DFT results

zinc-blende AlP [F-43m]
functional: RPBE
Poisson's ratio (Hill average): 0.251
Vickers hardness (empirical estimate): 7.128 GPa
longitudinal speed of sound in a polycrystal: 7.920 km/s
transverse speed of sound in a polycrystal: 4.565 km/s
elastic Debye temperature: 544.9 K
observed: Knoop hardness 500 kgf/mm² (zincblende), Debye temperature 687 K (300 K)

ordered ZnSe0.25S0.75 [P-43m, No. 215]
functional: PBEsol+D3(BJ)
Poisson's ratio (Hill average): 0.321
longitudinal speed of sound in a polycrystal: 5.168 km/s
transverse speed of sound in a polycrystal: 2.653 km/s
elastic Debye temperature: 329.2 K

LiScCo4Se8 [F-43m]
functional: GGA-PBEsol
Poisson's ratio (Hill average): 0.358
longitudinal speed of sound in a polycrystal: 4.491 km/s
transverse speed of sound in a polycrystal: 2.110 km/s
elastic Debye temperature: 265.6 K

zinc-blende GaAs [F-43m]
functional: r²SCAN
Poisson's ratio (Hill average): 0.238
Vickers hardness (empirical estimate): 6.963 GPa
longitudinal speed of sound in a polycrystal: 5.037 km/s
transverse speed of sound in a polycrystal: 2.954 km/s
elastic Debye temperature: 344.2 K
observed: Poisson's ratio 0.244 (isotropic average of measured elastic constants), Knoop hardness 750 kgf/mm² (50 g load), longitudinal speed of sound 5150 m/s, transverse speed of sound 3.35 km/s (300 K), Debye temperature 360 K (effective value at 300 K)

zinc blende BeS
functional: GGA-PBEsol
Poisson's ratio (Hill average): 0.222
longitudinal speed of sound in a polycrystal: 8.770 km/s
transverse speed of sound in a polycrystal: 5.241 km/s
elastic Debye temperature: 713.5 K

TiPdSi [F-43m, No. 216]
functional: GGA-PBEsol
Poisson's ratio (Hill average): 0.326
longitudinal speed of sound in a polycrystal: 6.276 km/s
transverse speed of sound in a polycrystal: 3.191 km/s
elastic Debye temperature: 419.5 K

cubic perovskite KMgF3
functional: WC
Poisson's ratio (Hill average): 0.232
longitudinal speed of sound in a polycrystal: 6.496 km/s
transverse speed of sound in a polycrystal: 3.836 km/s
elastic Debye temperature: 541.1 K
observed: Poisson's ratio 0.233 (perovskite, single crystal, 293 K, Hill average of single-crystal constants, ultrasonic pulse), longitudinal speed of sound 6.683 km/s (cubic perovskite, 298 K, Hill average of single-crystal elastic constants, ultrasonic pulse), transverse speed of sound 3.934 km/s (cubic perovskite, 293 K, Hill average of single-crystal elastic constants, ultrasonic pulse), Debye temperature 570 K (120 K, from elastic constants, VRH average of Reshchikova's)

zinc blende ZnTe
functional: GGA-PBE
Poisson's ratio (Hill average): 0.278
longitudinal speed of sound in a polycrystal: 3.647 km/s
transverse speed of sound in a polycrystal: 2.023 km/s
elastic Debye temperature: 217.0 K
observed: Poisson's ratio 0.3, longitudinal speed of sound 3.8 km/s (298 K), Debye temperature 225 K (from low-temperature elastic constants, on a single crystal)

cubic BAs [F-43m]
functional: GFN1-xTB (tight binding)
Poisson's ratio (Hill average): 0.180
Vickers hardness (empirical estimate): 19.43 GPa
longitudinal speed of sound in a polycrystal: 7.777 km/s
transverse speed of sound in a polycrystal: 4.859 km/s
elastic Debye temperature: 676.7 K
observed: Poisson's ratio 0.22 (cubic), microindentation hardness 19 GPa, Debye temperature 668 K (single crystal, calorimetric, low-temperature heat capacity)

zinc-blende GaN [F-43m]
functional: PBEsol+D3(BJ)
Poisson's ratio (Hill average): 0.272
Vickers hardness (empirical estimate): 15.99 GPa
longitudinal speed of sound in a polycrystal: 7.378 km/s
transverse speed of sound in a polycrystal: 4.131 km/s
elastic Debye temperature: 611.8 K
observed: Knoop hardness 1830 kgf/mm² (zincblende); GaN (P63mc): Poisson's ratio 0.18 (single crystal, 298 K), longitudinal speed of sound 7.8 km/s (from the single-crystal elastic constants), transverse speed of sound 4.44 km/s (from the single-crystal elastic constants); GaN (wurtzite, P63mc): Debye temperature 636 K (0 K, from elastic constants, derived from measured elastic constants)

cubic SrTiO3
functional: GGA-PBEsol
Poisson's ratio (Hill average): 0.239
longitudinal speed of sound in a polycrystal: 8.148 km/s
transverse speed of sound in a polycrystal: 4.774 km/s
elastic Debye temperature: 692.3 K
observed: Poisson's ratio 0.236, longitudinal speed of sound 8.029 km/s (perovskite, 298 K, Hill average of single-crystal elastic constants, ultrasonic pulse), transverse speed of sound 4.778 km/s (perovskite, cubic, 298 K, Hill average of single-crystal constants, ultrasonic pulse), Debye temperature 490 K

NbMo2 [Fmmm, No. 69]
functional: GGA-PBE
Poisson's ratio (Hill average): 0.316
longitudinal speed of sound in a polycrystal: 6.111 km/s
transverse speed of sound in a polycrystal: 3.172 km/s
elastic Debye temperature: 415.5 K

half-Heusler YNiBi [F-43m, No. 216]
functional: DFT-LDA
Poisson's ratio (Hill average): 0.250
longitudinal speed of sound in a polycrystal: 4.419 km/s
transverse speed of sound in a polycrystal: 2.550 km/s
elastic Debye temperature: 304.6 K

CsPbI3 [Pm-3m, No. 221], fixed CsPbBr3 cell
functional: vdW-DF2
Poisson's ratio (Hill average): 0.360

MgCu2-type BaPt2
functional: r²SCAN
Poisson's ratio (Hill average): 0.338
longitudinal speed of sound in a polycrystal: 3.517 km/s
transverse speed of sound in a polycrystal: 1.740 km/s
elastic Debye temperature: 209.0 K

W2IrAg [Pmm2, No. 25]
functional: GGA-PBE
Poisson's ratio (Hill average): 0.307
longitudinal speed of sound in a polycrystal: 4.891 km/s
transverse speed of sound in a polycrystal: 2.581 km/s
elastic Debye temperature: 343.2 K